Simulation summary

r2SCAN meta-GGA run on hexagonal Ca3Au2AgTl3 [P-62m] finished: a-axis lattice constant = 8.139 Å, cell length c = 3.853 Å, ρ_calc = 9.279 g/cm³, mean NN distance = 3.012 Å, smallest first-neighbour distance of calcium = 3.142 Å, first-shell Ca bond distance (max.) = 3.853 Å
r2SCAN meta-GGA run on triple perovskite Ba3NiNb2O9, -1.5% [11-20] uniaxial strain finished: a-axis lattice constant = 5.757 Å, cell length c = 7.098 Å, ρ_calc = 6.589 g/cm³, mean NN distance = 2.150 Å, smallest first-neighbour distance of barium = 2.836 Å, first-shell Ba bond distance (max.) = 2.906 Å; vs experiment: unstrained Ba3NiNb2O9 (1:2 ordered hexagonal perovskite, P-3m1): density = 6.554 g/cm³ (theoretical density from lattice parameters); unstrained Ba3NiNb2O9 (P-3m1): a = 5.755, c = 7.065 Å (2 K, neutron powder diffraction)
r2SCAN meta-GGA run on ScTa2Ga4 [I4/mmm] finished: a-axis lattice constant = 6.599 Å, cell length c = 5.497 Å, ρ_calc = 9.513 g/cm³, mean NN distance = 2.684 Å
r2SCAN meta-GGA run on monoclinic TiSn3S6Se2 [C2], (100) plane strained biaxially by -0.8% finished: a-axis lattice constant = 12.65 Å, unit cell dimension b = 7.335 Å, cell length c = 7.332 Å, ρ_calc = 4.429 g/cm³, mean NN distance = 2.516 Å, smallest first-neighbour distance of sulfur = 2.384 Å
r2SCAN meta-GGA run on Ag [Fm-3m], +1.5% biaxial strain in the (111) plane (remark: doubtful: the k-mesh, or the interpolation on it, may be too coarse) finished: a-axis lattice constant = 4.128 Å, ρ_calc = 10.19 g/cm³, mean NN distance = 2.892 Å, smallest first-neighbour distance of silver = 2.892 Å, (111) out-of-plane strain = -1.285 %; vs experiment: unstrained Ag (Fm-3m): a = 4.08 Å (photographic X-ray diffraction); unstrained Ag (cubic close-packed, Fm-3m): density = 10.5 g/cm³
HSE06 hybrid DFT run on cubic Li2PtH6 [Fm-3m] finished: a-axis lattice constant = 6.662 Å, ρ_calc = 4.830 g/cm³, mean NN distance = 1.791 Å; vs experiment: a = 6.768 Å (295 K, powder X-ray diffraction)
r2SCAN meta-GGA run on tetragonal V2PdSi2 [P4/mbm], (001) plane strained biaxially by -1.5% finished: a-axis lattice constant = 6.163 Å, cell length c = 3.471 Å, ρ_calc = 6.662 g/cm³, mean NN distance = 2.386 Å, smallest first-neighbour distance of palladium = 2.411 Å, first-shell Pd bond distance (max.) = 2.411 Å
HSE06+D3 run on hexagonal ordered GaTe0.5S0.5 [P63mc] finished: a-axis lattice constant = 3.838 Å, cell length c = 16.55 Å, ρ_calc = 4.705 g/cm³, mean NN distance = 2.467 Å